| Compound | Space group | Case | Method | V/N [Å³ per atom] | experiment |
|---|---|---|---|---|---|
| Hf₂TiSe₆ | P3̄m1 | ε_biax = +1.6% in the (112̄0) plane | PBE+D3(BJ) | 23.6 | - |
| cubic perovskite lead metastannate | Pm3̄m | optimization started from an orthorhombic Pmmm cell | DFT-PBE | 14.1 | PbSnO3 (Fd-3m): volume 15.39 Å³/atom (diffraction) |
| In6N5P | Cm | - | DFT (r2SCAN) | 17.1 | - |
| ZnO | P63/mmc | - | PBE+D3(BJ) | 14.2 | ZnO (P63mc): volume 11.90 Å³/atom (293 K, diffraction) |
| Nb₂CN | Imm2 | ε_biax = +1% in the (001) plane | SevenNet-0 (machine-learned potential) | 11.7 | - |
| double perovskite Sr₂FeCoO₆ | Fm3̄m | - | DFT-PBEsol | 10.8 | - |
| Hf₄Ta₃ | Imm2 | at 3 gigapascals | DFT (LDA) | 18.8 | - |
| Sn2GeSiO8 | Pmmm | - | SevenNet-0 (machine-learned potential) | 10.8 | - |
| dolomite CaMgC₂O₆ | - | - | DFT-PBEsol | 10.6 | volume 10.65 Å³/atom (diffraction) |
| LiHg₂Si₂ | P4/mbm | - | MACE-MPA-0 (machine-learned potential) | 19.9 | - |
| Ni | Fm-3m | - | revTPSS | 10.4 | volume 10.94 Å³/atom (293 K, diffraction) |
| WZrSi₂ | Pmc2₁ | - | DFT-PBE | 15.9 | - |
| MoReS₄ | R3m | - | optB88-vdW | 18.5 | - |
| Ti₄Nb₃Al₉ | P4/mmm | - | revTPSS | 16.0 | - |
| wüstite (ferrous oxide) | - | ε_biax = +2% in the (001) plane | DFT (LDA) | 9.3 | unstrained FeO (Fm-3m): volume 10.12 Å³/atom (298 K, diffraction) |
| Hg6S5Se | P3m1 | - | PET-MAD-S 1.6 (machine-learned potential) | 26.7 | - |
| Ba₂ScTaO₆ | P4/mmm | ε_biax = -2.4% in the (001) plane | DFT-PBE | 13.9 | - |
| ordered AlP₀.₈As₀.₂ | Imm2 | uniaxially strained by -3% along [100] | PET-MAD-S 1.6 (machine-learned potential) | 20.6 | - |
| InCu₃O₂ | Pmma | - | DFT-PBE | 16.2 | - |
| ordered W₀.₇₅Mo₀.₂₅Se₂ | P6̄m2 | - | r2SCAN+rVV10 | 20.7 | - |
| Li₃Ag₃Sn₂ | Pmm2 | ε_biax = -1% in the (001) plane | DFT-PBE | 18.2 | - |
| Y₃CF₅ | P6̄2m | at 2 gigapascals | DFT-PBEsol | 13.8 | - |
| Li₈S₃O | Pm3̄m | - | DFT-PBE | 13.6 | - |
| ordered Hf₀.₂₅Zr₀.₇₅C | Pm3̄m | - | DFT-PBEsol | 12.6 | - |